TiNi7 in P-6m2; r2SCAN; elastic shear modulus: 72 GPa; Young's modulus of elasticity: 193 GPa
Cu$_{2}$HgSnTeSe$_{3}$ in Cm; HSE06 with spin-orbit coupling where it matters, averaged at 300 K, over all directions; avg. m$_{h}$* at the HSE06 level: 0.53 m_e
Zr$_{4}$NbC$_{4}$ in I4/m, (001) slab; PBEsol; γ$_{surf}$: 1.82 J m⁻²
YSc$_{2}$Sb in Cmcm; r2SCAN+rVV10; bulk elastic modulus: 71 GPa
MgSnO3 in R32; r2SCAN; elastic shear modulus: 87 GPa; Young's modulus of elasticity: 223 GPa
BiAlTeO$_{6}$ in P312; r2SCAN; r2SCAN high-frequency relative permittivity: 4.43
B3 zinc(II) oxide, nonmagnetic calculation; r2SCAN; volume per atom: 11.8 Å³/atom; vs observed: ZnO (P63mc): volume = 11.90 Å³/atom (293 K, diffraction)
Ra4TiAs4 in P-43n; r2SCAN+rVV10; formation energy from the elements: -1.24 eV/atom
Sr16WSi7O32 in P1; r2SCAN0; net magnetization: 0.00 μ_B/atom
TaW$_{4}$Mo$_{4}$ in I4/mmm; r2SCAN (remark: +0.73 eV on another face); DFT-r2SCAN adsorption energy of atomic carbon: 1.10 eV
InSnTe$_{2}$ in R-3m, (10-14) slab; r2SCAN+rVV10; γ$_{surf}$: 0.36 J m⁻²
MnCo4Sn6 in Cm; r2SCAN; mass per unit volume: 8.31 g/cc; ΔE vs. competing phases: 124 meV/atom; cohesive energy: 3.71 eV/atom; N(E$_{F}$): 0.43 per eV per atom
CaPdZn in Pnma; r2SCAN; mean E$_{vac}$ for a set of vacancies: 1.21 eV
Y$_{2}$ZrO$_{5}$ in Pnma; the study of doping limits (r2SCAN, against HSE06's band edges); n-type dopability limit below the conduction-band minimum (CBM): -0.04 eV; p-type doping limit above the VBM: 1.05 eV
Pd$_{5}$Ge$_{2}$ in C2/c, $\mathrm{F_{i}}$; r2SCAN; relaxation volume of one F interstitial: 9.1 Å^3; change in total magnetic moment of the cell on adding one F atom: 0.00 μ_B
RbAuSeS$_{2}$ in C2/c; HSE06; calculated band gap: 2.47 eV